Computed values

Y2Ge2O7 in P-1 by r²SCAN → V/N 13 Å³/atom; vs expt.: Y2Ge2O7 (P43212): volume 13.01 Å³/atom (295 K, diffraction)
TiNiTeO6 in P312, #149 by r2SCAN+U → G-modulus 71 GPa, elastic modulus (E) 184 GPa
Ag2GeO3 in P212121, #19 by r²SCAN → κL along a at 300 K (BTE, r2SCAN) 1.58 W/(m K), BTE-calculated b-direction phonon thermal conductivity κph at 300 K in r2SCAN 1.15 W/(m K), c-axis κ_lat at 300 K from first-principles Boltzmann transport (r²SCAN) 1.37 W/(m K), Λ at κ_cum/κL = 0.5 (r2SCAN phonon BTE, 300 K) 11.1 nm, average LTC at 300 K excluding isotope scattering, from r2SCAN Boltzmann transport calculations 1.37 W/(m K), four-phonon contribution to the total scattering rate of heat-carrying phonons at 300 K (BTE, r2SCAN) 11.6 %
Cd2TeS in R3m by AMSET without the carriers' screening of phonons (r2SCAN's bands fitted to HSE06's, with spin-orbit coupling) → μn at 900 K from AMSET 70 cm2/V·s, AMSET-calculated power factor (PF) at 900 K, maximised over electron concentration 4.7 μW/(cm K²), AMSET-predicted Seebeck coefficient α at 900 K for 10¹⁹ cm⁻³ electron doping -210 μV K⁻¹, peak n-type ZT at 900 K with an assumed lattice thermal conductivity 0.33, electron mobility μe at 900 K along the second-highest-mobility axis (AMSET) 70 cm2/V·s, intrinsic electron–polar-phonon scattering rate at 900 K 132.2 per ps
CrNiO4 in Cmcm, #63 by r²SCAN → V/N 11 Å³/atom; vs expt.: volume 11.57 Å³/atom (diffraction)
Zr5Pb3O in P63/mcm by the bands' velocities (r2SCAN, with PBEsol's spin-orbit correction) → plasma frequency (r2SCAN, with any SOC correction) 2.71 eV
In3Pd2Dy3 in P-62m, #189 by r2SCAN+rVV10 → G-modulus 37 GPa, elastic modulus (E) 97 GPa
InGeTe3 in P-31m, #162 by DD-r2SCANH with spin-orbit coupling → calculated E_gap 0.8 eV
CuPN2 in I-42d, #122 by rev-vdW-DF2 → V/N 10 Å³/atom
CuAu-I ordered In0.5Ga0.5As in P-4m2, #115 by HSE06 with spin-orbit coupling where it matters, over all directions → average electron effective mass 0.04 m_0
VNaO2F2 in P2/c, #13 by r²SCAN → G-modulus 25 GPa, elastic modulus (E) 66 GPa
Rh14Sr5B10 in Fmmm, #69, (117) surface plane by r²SCAN → γ_surf 1.7 J m⁻²